Simulation summary

PBEsol run on hexagonal ScGa2 (P6/mmm, hexagonal) finished: formation energy = -0.6 eV per atom
PET-OMAD-S (machine-learned potential) run on trigonal NaAgCdSeS (P3m1, trigonal), SL with (m, n) = (1, 1) finished: formation energy = -0.6 eV per atom
PET-OMat-S (machine-learned potential) run on rutile GeO2 (P42/mnm) finished: incompressibility = 198 GPa; vs experimental value: bulk modulus = 250 GPa (rutile type)
PBEsol run on orthorhombic In3Ga3P4As2 (C222, orthorhombic), SL with (m, n) = (1, 1) finished: hole effective mass (harmonic mean over directions) = 0.112 mₑ
MS2 run on hexagonal Cu4Sn2BiSb (P-6m2, hexagonal), SL with (m, n) = (1, 1) (remark: doubtful: it includes the strain energy of another functional's geometry) finished: formation energy = 0.0 eV per atom
PBEsol run on ScSeF (P4/nmm) finished: formation energy = -2.6 eV per atom
r2SCAN run on hexagonal AgPtB (P-6m2, hexagonal), SL with (m, n) = (2, 2) finished: mean atomic volume = 13 Å³ per atom
PBEsol run on tetragonal AgHfZrPd (P4mm, tetragonal) finished: mean atomic volume = 18 Å³ per atom
HSE06 run on triclinic CaMgGeSiN4 (P1, triclinic), SL with (m, n) = (2, 2) finished: ρ = 3.869 g/cm3, ⟨d_NN⟩ = 1.877 Å, cell parameter a = 5.149 Å, unit-cell parameter b = 5.165 Å, lattice parameter c = 7.148 Å, mean separation ⟨d⟩ between calcium and its 4 closest neighbors = 2.342 Å
r2SCAN run on cubic TiCo (Pm-3m, cubic) finished: density of electronic states g(E) within roughly 0.4 eV on either side of the Fermi level = 0.598 states/eV per atom, spin polarization near the Fermi level = 64.19 %, largest on-site spin moment = 1.394 μB
rSCAN run on trigonal TiVMo2Se4Te4 (P3m1, trigonal), SL with (m, n) = (1, 1) (remark: doubtful: it includes the strain energy of another functional's geometry) finished: formation energy = -0.6 eV per atom
r2SCAN run on tetragonal Sc2Ti2GaGe (P4mm, tetragonal), SL with (m, n) = (1, 1) finished: mean atomic volume = 19 Å³ per atom
PET-MAD-S 1.6 (machine-learned potential) run on rhombohedral Ta3Nb3Pt2 (R32, rhombohedral), SL with (m, n) = (1, 1) finished: mean atomic volume = 17 Å³ per atom
PBEsol run on kotulskite (PdTe) (P6_3/mmc, hexagonal) finished: mean atomic volume = 21 Å³ per atom; vs experimental value: volume = 21.17 Å³/atom (diffraction)
PBEsol run on tetragonal Y4Ru2Zn2BC (P4/mmm, tetragonal), SL with (m, n) = (1, 1) finished: mean atomic volume = 19 Å³ per atom
PET-OMAD-S+D3(BJ) (machine-learned potential) run on Mg2SnSiN4 (Pm), 2 + 2 superlattice finished: incompressibility = 151 GPa